With the study of doping limits (r2SCAN+rVV10, against HSE06's band edges), we obtain for rhombohedral indium monotelluride (R3m, No. 160) a p-type doping limit above the VBM of -0.97 eV. Experimentally, YB2C2 (P4/mbm) has a bulk modulus of 116 GPa (polycrystal). Calculations on tetragonal YB2C2 (P4/mbm, No. 127) with r2SCAN+rVV10 yield a bulk modulus B of 188 GPa. Calculations on cubic Y4RuCd (F-43m, No. 216) with DFT-r2SCAN yield a lowest formation energy of an AB + BA antisite defect pair of 0.97 eV. Calculations on GaTi15O32 (P-4m2) with r2SCANh yield a magnetization M of 0.02 μ_B/atom. Calculations on tetragonal Sr16AlRh7Ta8O48(100) surface (I4/m, No. 87) with DFT-r2SCAN yield an E_surf of 1.57 J m-2. With DFT-r2SCAN, we obtain for a dilute W solute in V2C (Pbcn) a dilute heat of solution of W of 0.14 eV, a heat of solution of tungsten at its solubility limit of 0.17 eV and a V(cell with one W solute) − V(pristine cell) of 2.4 Å3. Calculations on AlB2-type tungsten diboride with DFT-r2SCAN yield a magnetization M of 0.00 μ_B/atom. Calculations on the (100) surface of CaSnF6 (Fm-3m) with HSE06, as a correction to r2SCAN+rVV10 yield a HSE06-calculated ionization energy (IE) of 11.64 eV and an EA (HSE06, most stable surface) of 3.51 eV. Calculations on tetragonal Mg4Ga8Sn3SiN16 (I-4m2, No. 119) with r2SCANh yield a magnetization M of 0.00 μ_B/atom. Calculations on Sr3PtSb2 (Pnma) with r2SCAN+rVV10 yield a shear modulus of elasticity of 25 GPa and a modulus of elasticity of 64 GPa. Calculations on monoclinic zirconium trisulfide (P21/m, No. 11) with vdW-DF3-opt2 yield a volume of 20.6 Å³/atom. Calculations on rhombohedral Ba6Lu2W3O18(0001) surface (R-3m, No. 166) with DFT-r2SCAN yield a VBM depth below vacuum of 4.94 eV. With DFT-r2SCAN, we obtain for orthorhombic GdGa(010) surface (Cmcm, No. 63) an E_surf of 0.83 J m-2. Calculations on monoclinic Y3PdSn3 (C2/m, No. 12) with DFT-r2SCAN yield a computed bandgap of 0.00 eV. With r2SCAN+rVV10, we obtain for tetragonal HgCdSe2 (P-4m2, No. 115) a volume of 28.7 Å³/atom. With r2SCAN+rVV10, we obtain for orthorhombic NaSn3As3 (Pmc21, No. 26) a formation energy per atom of -0.26 eV per atom. With DFT-r2SCAN, we obtain for Mg2MnPd5 (Pbam) a largest atomic magnetic moment of 4.12 μB, a magnetic polarization J of 0.00 T, a Fermi-level spin polarization magnitude of 0.00 % and an energy advantage of parallel spin alignment over the best alternative arrangement of -19 meV per magnetic atom. With DFT-r2SCAN, we obtain for monoclinic Pd4GaGe3 (Cm, No. 8) a magnetization M of 0.00 μ_B/atom. Calculations on triclinic ScCd8Al7Sb8Te8(011) surface (P1, No. 1) with DFT-r2SCAN (remark: may be polar) yield an E_surf of 0.52 J m-2. Calculations on the (331) surface of ScHfRh2 (Fm-3m) with DFT-r2SCAN yield an E_surf of 1.73 J m-2. With the study of a defect (r2SCAN, along one configuration coordinate), we obtain for a Cr_Si center in rhombohedral zinc silicate (R-3, No. 148) a defect luminescence FWHM at 300 K of 0.71 eV and a total Huang-Rhys (HR) factor of the defect centre of 10.0. Calculations on tetragonal CaNi2As2 (I4/mmm, No. 139) with DFT-r2SCAN yield a formation energy per atom of -0.73 eV per atom. Calculations on trigonal Rh2AlSi2(11-20) surface (P-3m1, No. 164) with DFT-r2SCAN yield a WF of 4.92 eV. Calculations on the (112) surface of UMgPd6 (P4/mmm) with DFT-r2SCAN yield a WF of 4.17 eV.